DFT results

PET-OMat-S (machine-learned potential) run on rock-salt PbS (space group Fm-3m), at 4 GPa finished: longitudinal sound speed in the polycrystalline material = 3.628 km/s, transverse elastic wave velocity in the polycrystal = 1.884 km/s, elastic-constant Debye temperature T_D = 213.8 K [experiment: PbS (Fm-3m) at ambient pressure: transverse speed of sound 1900 m/s (300 K, ultrasonic pulse-echo), Debye temperature 227 K (200 K, calorimetric); PbS (cubic, Fm-3m) at ambient pressure: longitudinal speed of sound 4080 m/s, or 4.08 km/s (298 K)]
PET-OMAD-S (machine-learned potential) run on MgCdZn2S4 (space group Pm) finished: minimum optical phonon frequency ω_min at the Γ point (imaginary modes negative) = 47.97 cm⁻¹
revTPSS run on InGa6P2Sb5 (space group R3m) finished: calculated energy band gap = 0.0 eV
MACE-MPA-0 (machine-learned potential) run on ScZnTlC2 (space group P-4m2) (remark: without LO-TO splitting) finished: highest-frequency Γ mode without LO–TO splitting = 430 cm⁻¹
PBE run on Be10ZnCdO12 (space group P1), +3% isotropic strain within the (010) plane finished: lattice parameter a = 5.551 Å, lattice parameter b = 5.322 Å, c-axis length = 7.919 Å, ρ_calc = 3.778 g/cm3, mean nearest-neighbor separation = 1.680 Å, minimum first-shell coordination distance d_min of Be = 1.588 Å
PBE run on Ga3PAsSb (space group P3m1), at the lattice parameters of In3PAsSb (remark: doubtful) finished: elastic modulus C13 = -1.88 GPa, elastic modulus C33 = 52.04 GPa, elastic modulus C44 = 21.97 GPa
LDA run on rock-salt mercury telluride (space group Fm-3m) finished: ρ_calc = 10.29 g/cm3, mean nearest-neighbor separation = 2.980 Å, lattice parameter a = 5.961 Å, average of the 6 shortest interatomic distances from the Hg site = 2.980 Å [experiment: HgTe (cubic, F-43m): density 8120 kg/m³, or 8.12 g/cm³]
PBEsol run on Ta2WVP4 (space group P3m1) finished: calculated energy band gap = 0.0 eV
SevenNet-0 (machine-learned potential) run on ordered Ta0.5Nb0.5P (space group Imm2), ordered Imm2 structure with 17% unlike-atom pairs finished: total energy with respect to the Imm2 configuration with 33% unlike-atom pairs = 0.000 meV per atom
PET-OMat-S (machine-learned potential) run on AuInSn3 (space group Cc) (remark: without LO-TO splitting) finished: highest-frequency Γ mode without LO–TO splitting = 130 cm⁻¹
PBE run on ZrSnSe4, sheet finished: E_vac − E_F = 5.8 eV
optB88-vdW run on Ag2CuSn (space group P3m1), at p = 8 GPa finished: density of electronic states g(E) within roughly 0.4 eV on either side of the Fermi level = 0.319 states/eV per atom
rSCAN run on GaSe, sheet, on the lattice of GaTe finished: electron affinity = 5.2 eV
PBEsol run on ordered Ge0.1Si0.9 (space group I-4), -1.6% isotropic strain within the (001) plane finished: cell volume per atom = 20 A^3/atom
r2SCAN run on In2MoO6 (space group P42/mnm) finished: reciprocal of the direction-averaged inverse hole effective mass = 1.945 m_e, arithmetic mean of the Voigt and Reuss shear moduli = 74.64 GPa, Young's modulus (Voigt–Reuss–Hill average) = 198.0 GPa, elastic modulus C11 = 230.7 GPa, elastic modulus C12 = 171.6 GPa
PBEsol run on InAlO3 (space group R3), -0.5% isotropic strain within the (0001) plane finished: strain component in the direction normal to (0001) = 0.332 %
r2SCAN run on barium germanate (space group P2_12_12_1) finished: cell volume per atom = 17 A^3/atom
r²SCAN+rVV10 run on VSnS2Se2 (space group P3m1), -1.6% biaxial strain in the (0001) plane finished: density of electronic states g(E) within roughly 0.2 eV on either side of the Fermi level = 0.326 states/eV per atom, spin polarisation near the Fermi level = 72.80 %, largest atomic spin magnetic moment = 1.357 μB
rSCAN run on CaCd2P2 (space group P-3m1), +1.6% uniaxial strain along [11-20] finished: calculated E_g^dir = 1.187 eV [experiment: unstrained CaCd2P2 (P-3m1): band gap 1.58 eV (powder, photoluminescence)]
HSE06@PBE run on ordered W0.5Mo0.5Te2 (space group P-3m1), -0.75% isotropic strain within the (0001) plane finished: calculated E_g^dir = 1.523 eV
PET-MAD-S 1.6 (machine-learned potential) run on La2ScAlO6 (space group I4/m), +0.5% isotropic strain within the (100) plane finished: cell volume per atom = 12 A^3/atom
PW91 run on ordered Sn0.25Si0.75 (space group Fmm2) (remark: doubtful: the gap is so narrow that the bands may be crossed or inverted) finished: calculated energy band gap = 0.1 eV
LDA run on rutile VO2 (space group P42/mnm), +2% uniaxial strain along [001] finished: net spin moment = 0.3 μ_B/atom
PET-OMat-S (machine-learned potential) run on IrCoNi2Si4 (space group Pm), +2.4% isotropic strain within the (001) plane finished: strain energy = 12.39 meV per atom, mean in-plane stress (negative in compression) = 6.290 GPa
PET-OMat-S (machine-learned potential) run on LaHf3Bi5 (space group P-62m), at p = 1.5 GPa finished: cell volume per atom = 39 A^3/atom
PBEsol0 run on rock-salt PbSe (space group Fm-3m) finished: calculated E_g^dir = 1.284 eV [experiment: smallest direct gap 0.29 eV (rocksalt, 300 K, direct)]
PBEsol+D3(BJ) run on AuAlAsCl (space group R3m) (remark: without LO-TO splitting) finished: highest-frequency Γ mode without LO–TO splitting = 412 cm⁻¹
PET-OMat-S (machine-learned potential) run on TiV2NbO8 (space group Cmmm) finished: minimum optical phonon frequency ω_min at the Γ point (imaginary modes negative) = -942.4 cm⁻¹
PBEsol run on Co2NiSi6 (space group P-3m1), at p = 16 GPa finished: cell volume per atom = 12 A^3/atom
PET-OMat-S (machine-learned potential) run on antifluorite dicalcium germanide, +1.5% isotropic strain within the (001) plane finished: strain energy = 3.460 meV per atom, mean in-plane stress (negative in compression) = 1.166 GPa
PBEsol run on GdNiO3 (space group Pm-3m), at 3 GPa (remark: doubtful) finished: density of electronic states g(E) within roughly 0.2 eV on either side of the Fermi level = 0.211 states/eV per atom, spin polarisation near the Fermi level = -1.37 %
r2SCAN run on TiTaRu2 (space group Fm-3m) (remark: doubtful) finished: density of electronic states g(E) within roughly 0.2 eV on either side of the Fermi level = 0.770 states/eV per atom